## cotunnite-type SrH₂, start: HSE06
GW (G₀W₀@HSE06) results
calculated Eg: 5.56 eV

## SrCu2GeSe4 in Ama2
HSE06 results
calculated Eg: 1.70 eV

## Mg3NiO4 in Pm-3m
r2SCAN+U results
calculated Eg: 3.90 eV

## tetragonal AgLiO in No. 139
TASK results
calculated Eg: 2.06 eV

## TlIn2AlF6 in I4/mmm
r²SCAN results
calculated Eg: 1.95 eV

## orthorhombic BiAuCs₂ in No. 63
HSE06 results
calculated Eg: 1.50 eV

## V2Ru4BeAs in P4/mmm
r²SCAN results
calculated Eg: 0.00 eV

## monoclinic InTl₂Cs₃ in No. 12
PBE results
calculated Eg: 0.32 eV

## Na2TiCl6 in R-3
HSE06 results
calculated Eg: 3.47 eV

## Ge2SeS in P21/m
DD-RSH-CAM with spin-orbit coupling results
calculated Eg: 1.49 eV
measured: Ge2SeS (alloy, Pnma): band gap = 1.28 eV (optical absorption)

## monoclinic Al₃TlTe₅ in No. 8
r2SCAN+rVV10 results
calculated Eg: 0.76 eV

## alpha-GaAgO₂
HSE06 results
calculated Eg: 2.05 eV
measured: band gap = 2.38 eV (α, delafossite)